{"formula": "alpha-KrF2", "case": "under 8 GPa", "xc": "HSE06+D3", "remark": "without LO-TO splitting", "top zone-centre optical mode [cm-1]": 553}
{"formula": "Ta2Mo", "sg": "P-3m1", "xc": "HSE06", "remark": "without LO-TO splitting", "top zone-centre optical mode [cm-1]": 218}
{"formula": "In4P2AsSb", "sg": "P3m1", "xc": "r2SCAN", "remark": "without LO-TO splitting", "top zone-centre optical mode [cm-1]": 320}
{"formula": "SrPt2GeAl", "sg": "I-4m2", "xc": "PBEsol", "remark": "without LO-TO splitting", "top zone-centre optical mode [cm-1]": 282}
{"formula": "HfTiMnAu", "sg": "P4mm", "case": "on the lattice of HfTiMnNi", "xc": "PBEsol", "remark": "without LO-TO splitting", "top zone-centre optical mode [cm-1]": 351}
{"formula": "V2TaSn", "sg": "Cmcm", "case": "-2.25% equibiaxial strain in (001), other strain components zero", "xc": "PET-OMat-S (machine-learned potential)", "remark": "without LO-TO splitting", "top zone-centre optical mode [cm-1]": 301}
{"formula": "ScAgTe2", "sg": "P3m1", "xc": "r2SCAN", "remark": "without LO-TO splitting", "top zone-centre optical mode [cm-1]": 227}
{"formula": "L12 CrPt3", "sg": "Pm-3m", "case": "-0.75% biaxial strain in the (001) plane", "xc": "BEEF-vdW", "remark": "without LO-TO splitting", "top zone-centre optical mode [cm-1]": 194}
{"formula": "P3Cl", "sg": "Cmc21", "xc": "SevenNet-l3i5+D3(BJ) (machine-learned potential)", "remark": "doubtful: it relaxed to a cell whose proportions differ from the given one's by over 8%; without LO-TO splitting", "top zone-centre optical mode [cm-1]": 439}
{"formula": "SnS2", "sg": "R-3m", "case": "+1.6% biaxial strain in the (0001) plane, other dimensions held", "lab value": "unstrained SnS2 (P-3m1): highest zone-centre phonon = 339 cm⁻¹ (single crystal, room-temperature far-infrared reflectivity)", "xc": "rVV10", "remark": "without LO-TO splitting", "top zone-centre optical mode [cm-1]": 318}
{"formula": "Ag2ZnSiO4", "sg": "Pc", "case": "-1.5% biaxial strain in the (001) plane", "xc": "PBEsol", "remark": "without LO-TO splitting", "top zone-centre optical mode [cm-1]": 906}
{"formula": "Al6P5As", "sg": "P-4m2", "xc": "r2SCAN", "remark": "without LO-TO splitting", "top zone-centre optical mode [cm-1]": 485}
{"formula": "Fr2CsK3Br6", "sg": "C2/m", "xc": "PBEsol", "remark": "without LO-TO splitting", "top zone-centre optical mode [cm-1]": 114}
{"formula": "C", "sg": "Fd-3m", "case": "+1.2% uniaxial strain parallel to [111]", "lab value": "unstrained C (diamond, Fd-3m): highest zone-centre phonon = 1332 cm⁻¹ (single crystal, T2g, Raman)", "xc": "r2SCAN", "remark": "without LO-TO splitting", "top zone-centre optical mode [cm-1]": 1321}
{"formula": "NiPtAl2", "sg": "P4/mmm", "case": "+0.8% uniaxial strain parallel to [001]", "xc": "HSE06", "remark": "without LO-TO splitting", "top zone-centre optical mode [cm-1]": 340}
{"formula": "chalcopyrite ZnGeP2", "sg": "I-42d", "case": "-0.5% biaxial strain in the (110) plane", "lab value": "unstrained ZnGeP2 (I-42d): highest zone-centre phonon = 399 cm⁻¹ (optical phonon spectroscopy)", "xc": "HSE06", "remark": "without LO-TO splitting", "top zone-centre optical mode [cm-1]": 406}
{"formula": "InGa2Te2Se", "sg": "Cm", "case": "biaxially strained by -1.5% in the (001) plane", "xc": "r2SCAN+D3(BJ)", "remark": "without LO-TO splitting", "top zone-centre optical mode [cm-1]": 284}
{"formula": "B2NP", "sg": "I-42d", "xc": "PBEsol", "remark": "without LO-TO splitting", "top zone-centre optical mode [cm-1]": 924}
{"formula": "Zn3CdSe4", "sg": "Amm2", "xc": "r2SCAN", "remark": "without LO-TO splitting", "top zone-centre optical mode [cm-1]": 224}
{"formula": "CdHgZn2Te4", "sg": "P-42m", "xc": "PET-OMAD-S (machine-learned potential)", "remark": "without LO-TO splitting", "top zone-centre optical mode [cm-1]": 173}
{"formula": "ZrTa2C2", "sg": "Immm", "xc": "HSEsol", "remark": "without LO-TO splitting", "top zone-centre optical mode [cm-1]": 680}
{"formula": "SiC2O4", "sg": "C2/c", "xc": "r2SCAN+rVV10", "remark": "without LO-TO splitting", "top zone-centre optical mode [cm-1]": 1731}
{"formula": "Ga5N4As", "sg": "I-4m2", "xc": "r2SCAN", "remark": "without LO-TO splitting", "top zone-centre optical mode [cm-1]": 633}
{"formula": "fluorite-type NiSi2", "case": "biaxially strained by -1.5% in the (110) plane", "xc": "CHGNet 0.3.0 (machine-learned potential)", "remark": "without LO-TO splitting", "top zone-centre optical mode [cm-1]": 251}
{"formula": "Zn4SeS3F4", "sg": "P1", "xc": "PBEsol", "remark": "without LO-TO splitting", "top zone-centre optical mode [cm-1]": 505}
{"formula": "KTiO3", "sg": "C2/m", "case": "on the lattice of KHfO3", "xc": "MACE-MPA-0 (machine-learned potential)", "remark": "without LO-TO splitting", "top zone-centre optical mode [cm-1]": 856}
{"formula": "LuCuSi", "sg": "P63mc", "case": "+2% biaxial strain in the (0001) plane", "xc": "r2SCAN", "remark": "without LO-TO splitting", "top zone-centre optical mode [cm-1]": 305}
{"formula": "InGa4AlAs6", "sg": "P3m1", "xc": "PBEsol", "remark": "without LO-TO splitting", "top zone-centre optical mode [cm-1]": 362}
{"formula": "CV2", "sg": "P-3m1", "case": "-2.4% uniaxial strain parallel to [11-20]", "xc": "r2SCAN", "remark": "without LO-TO splitting", "top zone-centre optical mode [cm-1]": 713}
{"formula": "ZrFeIrIn", "sg": "F-43m", "xc": "PBEsol", "remark": "without LO-TO splitting", "top zone-centre optical mode [cm-1]": 210}
{"formula": "Ba2InPO6", "sg": "Fm-3m", "xc": "LDA", "remark": "without LO-TO splitting", "top zone-centre optical mode [cm-1]": 758}
{"formula": "MgCd2PbSSe3", "sg": "Pm", "case": "on the lattice of MgCd2HgSSe3", "xc": "PET-OMAD-S (machine-learned potential)", "remark": "without LO-TO splitting", "top zone-centre optical mode [cm-1]": 358}